First-principles data

crystal, space group, case, method, remark, highest optical phonon frequency at Γ [cm-1], experiment
Cu2Si, Fm-3m, -, HISS, without LO-TO splitting, 320, -
monoclinic zinc molybdenum oxide, -, -, r2SCAN, without LO-TO splitting, 879, "highest zone-centre phonon 878 cm⁻¹ (powder, FT-Raman)"
Sr2Sc2O5, C2/m, -, MACE-MPA-0 (machine-learned potential), without LO-TO splitting, 573, -
GaAl2SbP2, Cm, -, PBEsol, without LO-TO splitting, 435, -
NiPtBi2, P-3m1, -, PBEsol, without LO-TO splitting, 212, -
HfNiC, P-62m, -, PBEsol, without LO-TO splitting, 468, -
ZrPd3Au2, Cmmm, +2% biaxial strain in the (001) plane, HSE06, without LO-TO splitting, 188, -
Hf2TaSe3Te3, P3m1, -, r²SCAN+D3(BJ), without LO-TO splitting, 228, -
Sn4SeTe3, Pmmm, -, PBEsol, without LO-TO splitting, 123, -
NaK2P, Fm-3m, -, PET-MAD-S 1.6 (machine-learned potential), without LO-TO splitting, 166, -
ScZn3GaS6, R3m, -, PBEsol, without LO-TO splitting, 400, -
cubic perovskite BaMoO3, Pm-3m, -0.5% uniaxial strain along [001], PBEsol, without LO-TO splitting, 573, -
YInSe2, R-3m, -, PBEsol, without LO-TO splitting, 202, -
ordered CdSe0.5Te0.5, I-42d, at 1.5 GPa, HSE06, without LO-TO splitting, 188, -
GdIr2Ga2, I4/mmm, -, PBEsol, without LO-TO splitting, 269, -
TiMo7, P4/mmm, -1% biaxial strain in the (001) plane, EAM (force field), without LO-TO splitting, 307, -
Zr6C5, C2/m, -, PBEsol, without LO-TO splitting, 639, -
Sr2ScAg3, P4/mmm, -, PBEsol, without LO-TO splitting, 165, -
B20 RuGe, -, +2.25% biaxial strain in the (111) plane, PBEsol, without LO-TO splitting, 300, -
Na8SF6, R-3, on the lattice of Ag8SF6, PBEsol, without LO-TO splitting, 381, -
Hf3Au, Pm-3n, -, PBEsol, without LO-TO splitting, 212, -
Hf2GaN, P6_3/mmc, -, r2SCAN, without LO-TO splitting, 533, -
ordered Hf0.5Zr0.5S2, C2/c, -, rev-vdW-DF2, without LO-TO splitting, 329, -
ScCa2BiO6, R3, -, r2SCAN, without LO-TO splitting, 674, -
Sc2HfRh2, P-3m1, -, HSE06, without LO-TO splitting, 250, -
NdNi4Ag, F-43m, -, PET-OMat-S (machine-learned potential), without LO-TO splitting, 274, -
Ca2SbI, R-3m, -, PBEsol, without LO-TO splitting, 205, -
alpha-quartz silicon(IV) oxide, P3_221, -, PBEsol, without LO-TO splitting, 1140, "highest zone-centre phonon 1157 cm⁻¹ (1.5 K, infrared reflectivity fit)"
LaH2Br, R-3m, at 1.5 GPa, rVV10, without LO-TO splitting, 1110, -
ordered In0.5Al1.5NAs, P3m1, -, r2SCAN, without LO-TO splitting, 703, -
Ir5Ni, P4/mmm, +1% biaxial strain in the (110) plane, PBEsol, without LO-TO splitting, 242, -
ordered Ba0.8Ca0.2Te, I4/mmm, "+2.4% biaxial strain in the (110) plane, other dimensions held", HSE06, without LO-TO splitting, 151, -